First-principles data

With r²SCAN, we obtain for Ag2HgGeS4 (I-4) a shear modulus of 14 GPa and a Young's modulus of 40 GPa. With r²SCAN, we obtain for the (112) surface of Ag3PS4 (I-42m) a surface energy of 0.33 J/m2. With r²SCAN, we obtain for Ba2HgO4 (I4/mmm) a calculated band gap of 0.00 eV. With r²SCAN, we obtain for trigonal Au4Cd3Zn (No. 164) a root-mean-square Fermi velocity of 10.98 10⁵ m/s, a plasma frequency along a of 7.61 eV, a plasma frequency along b of 7.61 eV and a plasma frequency along c of 6.20 eV. With r²SCAN+U, we obtain for rhombohedral FeGaO6Rh2 (No. 146) a bulk modulus of 236 GPa. Calculations on chalcopyrite GeP2Zn (No. 122) with r²SCAN yield a density of 4.17 g/cm³, an energy above competing phases of -42 meV/atom and a cohesive energy of 3.32 eV/atom. Experiment gives GeP2Zn (I-42d) a density of 4.04 g/cm³ (chalcopyrite, 298 K). Calculations on Mg2PbN (P63/mmc) with r²SCAN yield a root-mean-square Fermi velocity of 9.36 10⁵ m/s, a plasma frequency along a of 7.30 eV, a plasma frequency along b of 7.30 eV and a plasma frequency along c of 2.08 eV. With r²SCAN, we obtain for enargite AsCu3S4 an electron-phonon coupling λ with 0.1 holes per atom in r2SCAN of 0.22, a logarithmic mean energy of the phonons that couple with 0.1 holes per atom in r2SCAN of 17.4 meV, a superconducting temperature by anisotropic theory with 0.1 holes per atom in r2SCAN of 0.0 K and a superconducting temperature with 0.1 holes per atom in r2SCAN of 0.0 K. With r²SCAN, we obtain for monoclinic BiCs4Sb3 (No. 4) a lattice thermal conductivity along a at 300 K by the Boltzmann equation in r2SCAN of 0.18 W/(m K), a lattice thermal conductivity along b at 300 K by the Boltzmann equation in r2SCAN of 0.37 W/(m K), a lattice thermal conductivity along c at 300 K by the Boltzmann equation in r2SCAN of 0.20 W/(m K), a free path beyond which half of the heat is carried at 300 K by the Boltzmann equation in r2SCAN of 7.5 nm, a mean lattice thermal conductivity with one isotope of each element at 300 K by the Boltzmann equation in r2SCAN of 0.25 W/(m K) and a share of the heat-carrying phonons' scattering that is by four-phonon collisions at 300 K by the Boltzmann equation in r2SCAN of 13.0 %. With r²SCAN, we obtain for Sc2TcRu (Fm-3m) a bulk modulus of 145 GPa. Calculations on rhombohedral Co2Si3Te3 (No. 148) with r²SCAN yield an energy of formation of -0.12 eV/atom. Calculations on FeCoNi4 (C2/m) with r²SCAN yield a volume of 10.7 Å³/atom. Calculations on the (10-11) surface of rhombohedral Ge3Pt4SnTe4 (No. 146) with r²SCAN+rVV10 yield a surface energy of 1.01 J/m2. Calculations on tetragonal CdSe2Zn (No. 122) with HSE06 yield a calculated least direct gap of 1.83 eV, a calculated band gap with spin-orbit coupling of 1.70 eV, a density of 5.39 g/cm³ and an energy above competing phases of 6 meV/atom. Experimentally, CdSe2Zn (alloy, F-43m) has a band gap of 2.1 eV (experimental value quoted from Adachi's 2009 compilation). With r²SCAN, we obtain for the (0001) surface of trigonal F6K2Pb (No. 164) (remark: perhaps lowered by a distortion) a surface energy of 0.23 J/m2. Calculations on monoclinic Cu2GeO3 (No. 8) with r²SCAN yield a lattice thermal conductivity in its best direction at 300 K by the Boltzmann equation in r2SCAN of 10.57 W/(m K).